Crystal  Symmetry  System  Method  Remark  Result  observed
orthorhombic Al7P3As3Sb  Imm2  V_As^{×} (site 3 of 3), calculated in a cell of 28 atoms  mTASK  doubtful: the moment doesn't fit the electron count, so bands are partly filled on this k-mesh  total spin moment ms of the cell 0.625 Bohr magnetons; largest local spin magnetic moment μ_spin 0.068 Bohr magnetons  -
orthorhombic Ni2Fe3  Pmna  (100) facet, thickness t = 4.0 Å  PBEsol  -  net spin moment 1.93 μ_B/atom  -
hexagonal Ga3Pd2Ca3Ge  P-62m  (10-10) facet, thickness t = 18.8 Å  HSE06  -  density of states within about 0.2 eV of the Fermi energy 0.287 states/eV per atom  -
orthorhombic ordered Cd0.75Hg0.25Se  Amm2  -  r2SCAN  -  density 6.089 g/cc; average distance from each atom to its closest neighbor 2.661 angstrom; unit-cell parameter a 4.355 angstrom; length of lattice vector b 8.700 angstrom; unit-cell parameter c 12.29 angstrom; mean interatomic distance between selenium and its 4 nearest neighbouring atoms 2.664 angstrom  -
monoclinic WScN3  P2_1/m  (010) facet, thickness t = 3.5 Å  HSE06  -  surface energy 1.22 J m-2  -
trigonal NbTa2Hf3C6  P-3m1  V_Hf^{×} (site 1 of 2), calculated in a cell of 36 atoms  PBEsol+DMFT  -  long-time d-shell moment in the paramagnet (maximum over sites) 0.055 Bohr magnetons; largest instantaneous d-electron local moment 1.632 Bohr magnetons  -
orthorhombic SrCO3 (strontium carbonate)  Ama2  (110) facet, thickness t = 10.7 Å  MACE-MPA-0 (machine-learned potential)  -  surface energy 0.46 J m-2  -
trigonal Cu2LaSrSb2  P-3m1  (11-20) facet, thickness t = 4.4 Å  HSE06  -  density of states within about 0.2 eV of the Fermi energy 0.488 states/eV per atom  -
monoclinic BeNa2S2  C2/c  P_S, 1 out of 12  r2SCAN  -  total spin moment ms of the cell 1.002 Bohr magnetons; largest local spin magnetic moment μ_spin 0.333 Bohr magnetons  -
cubic In2Hf6S  Fm-3m  -  HSE06  -  calculated direct band gap 0.267 eV  -
Mg3Y3Zn2Al  P31m  neutral Zn vacancy, 27-atom cell  HSE06  -  density of states within about 0.4 eV of the Fermi energy 0.555 states/eV per atom  -
tetragonal Ni2Fe2Mn  P4/mmm  Cr_Fe (next to 4 Fe, 4 Mn and 4 Ni), dopant: Cr, 25%  r2SCAN+SOC  doubtful  density of states within about 0.4 eV of the Fermi energy 0.747 states/eV per atom; total spin moment ms of the cell 17.25 Bohr magnetons; largest local spin magnetic moment μ_spin 3.623 Bohr magnetons; max. abs. orbital moment on a single atom 0.054 Bohr magnetons  -
Zr2TiSiO8  Cmm2  neutral Zr vacancy (site 2 of 2), 48-atom cell, from the pure elements  PBEsol  -  defect formation energy 14.51 eV  -
Rh6CuNiAl4  I4/mmm  -  TM  -  net spin moment 0.14 μ_B/atom  -
La2Pt3InSi4  P-4m2  neutral Pt-on-Si antisite (site 2 of 3), 30-atom cell  HSE06  -  density of states within about 0.4 eV of the Fermi energy 0.261 states/eV per atom  -
rhombohedral YNa2KCl6  R3  -  HSE06  -  calculated widest band gap in the vicinity of the Fermi level 6.843 eV; calculated HOMO-LUMO energy gap ΔEHL 6.843 eV  -
cubic In2Mg6N  Fm-3m  (111) facet, thickness t = 15.3 Å  PET-MAD-S 1.6 (machine-learned potential)  -  surface energy 0.64 J m-2  -
trigonal TiP2O6F2  P-3m1  2D slab, 1 monolayer  rVV10  -  E_form -2.61 eV atom⁻¹  -
trigonal Mg2SrP2O8  P-3  (10-11) facet, thickness t = 3.9 Å  HSE12s  doubtful: it includes the strain energy of another functional's geometry  surface energy 0.59 J m-2  -
tetragonal AuRuTa  I4mm  Ga_Au, 1 out of 9  PBEsol  -  ΔE_sub -0.73 eV  -
orthorhombic PbO2 (lead dioxide)  Pnnm  (100) facet, thickness t = 12.5 Å  SCAN+rVV10  -  ionization energy 7.96 eV  -
inverse spinel nickel ferrite  Imma  Au_Ni, 1 out of 4  r2SCAN  -  largest local spin magnetic moment μ_spin 4.069 Bohr magnetons  -
ZrRh3Zn2  P-3m1  -  HSE06  -  density of states within about 0.4 eV of the Fermi energy 0.279 states/eV per atom  -
enargite-type copper thiophosphate  -  -  r2SCAN  -  unit-cell parameter a 7.220 angstrom; length of lattice vector b 6.291 angstrom; unit-cell parameter c 6.038 angstrom  a = 7.282, b = 6.339, c = 6.075 Å (diffraction, on the paper's own axes)
hexagonal Fe3Zr2Ge  P6_3/mmc  Al_Ge, 1 out of 6  PBEsol+DMFT  -  long-time d-shell moment in the paramagnet (maximum over sites) 1.175 Bohr magnetons; largest instantaneous d-electron local moment 2.089 Bohr magnetons  -
Sr2FeNbO6  P21/c  -  r2SCAN+rVV10  not the ground state; doubtful  me* 0.76 mₑ  -
GaTi2N MAX phase  -  Pb_Ti, dopant: Pb, 25%  r2SCAN+rVV10+SOC  -  density of states within about 0.4 eV of the Fermi energy 0.444 states/eV per atom  -
V3Se4  C2/m  (010) surface, 8.3 Å film  LDA  not the ground state; doubtful  density of states within about 0.2 eV of the Fermi energy 0.660 states/eV per atom; DOS spin polarization near EF 45.11 %; largest local spin magnetic moment μ_spin 1.998 Bohr magnetons  -
monoclinic Ta2TiMgO8  C2  Nb_Ti, 1 out of 4  DD-RSH-CAM  doubtful: differences from other cells or methods may come from unequal k-meshes, smearings or other settings  largest local spin magnetic moment μ_spin 0.532 Bohr magnetons  -
orthorhombic ordered Cd0.5Hg0.5Se0.25Te0.75  Pmm2  Br_Te (site 1 of 2), 1 out of 12  r2SCAN  -  unit-cell parameter a 4.570 angstrom; length of lattice vector b 9.188 angstrom; unit-cell parameter c 6.494 angstrom; average nearest-neighbor distance at the 4-coordinate dopant site 3.063 angstrom; ΔV_atom/V_atom 1.106 %  -
vanadium aluminum carbide MAX phase  -  Ta_V, 1 out of 16  PBEsol  -  ΔE_sub 0.24 eV  -
trigonal Cd2MgSSe2  P3m1  (11-20) facet, thickness t = 9.7 Å  r2SCAN  -  calculated direct band gap 0.418 eV  -